First-principles data

With HISS+SOC, we obtain for C1 Hf1 In1 Sc2 (space group P4/mmm) (+1.5% [110] uniaxial strain) a calculated band gap of 0.00 eV.

With HSE06 hybrid DFT, we obtain for CsCl-type PdAl (+2.4% equibiaxial strain in (001), other strain components zero) a calculated band gap of 0.00 eV.

Calculations on Ga1 K1 Te2 (space group I-42d) with AM05 yield a calculated band gap of 1.41 eV.

Calculations on B2 N1 P1 (space group I-42d) (+1% [100] uniaxial strain) with M06-SX yield a calculated band gap of 3.29 eV.

Calculations on dolomite-type BaB2SnO6 (-0.5% (0001) biaxial strain) with HSE06 hybrid DFT yield a calculated band gap of 5.73 eV.

Calculations on Ca1 Ir1 La1 Sr2 (space group P4/mmm) with HISS yield a calculated band gap of 0.00 eV.

With HSE06 hybrid DFT, we obtain for Ga1 Sc1 Se3 Te1 Zn1 (space group P1) a calculated band gap of 2.49 eV.

With sX-LDA, we obtain for ScBiO3 (space group C2/m) a calculated band gap of 3.00 eV.

Calculations on Al1 Sn2 Y1 (space group I4/mmm) with optB88-vdW yield a calculated band gap of 0.00 eV.

Calculations on La1 O4 V1 (space group I41/a) (initially C2/c) with vdW-DF2 yield a calculated band gap of 2.88 eV. In experiments on La1 O4 V1 (monoclinic monazite, P21/c), the band gap is 3.4 eV (powder, 300 K, diffuse reflectance).

Calculations on Ba1 Mg1 Sr1 (space group Imma) with HSE12s yield a calculated band gap of 0.00 eV.

Calculations on V2ZnN (space group P63/mmc) with r2SCAN meta-GGA yield a calculated band gap of 0.00 eV.

Calculations on Ag2 Ni3 Sn2 (space group R-3m) with HSE06 hybrid DFT yield a calculated band gap of 0.00 eV.

With vdW-DF-C09, we obtain for Al3 Ru2 (space group I4/mmm) (shear strain of +2.25% between the [100] and [001] directions) a calculated band gap of 0.00 eV.

Calculations on Cu1 In1 S2 (space group R3m) with LAK yield a calculated band gap of 0.00 eV. Measurements on Cu1 In1 S2 (chalcopyrite, I-42d) find a band gap of 1.5 eV (298 K).

With M08-HX, we obtain for Ag3 Au1 Se1 Te1 (space group R3) (+1.6% (0001) biaxial strain) a calculated band gap of 3.71 eV.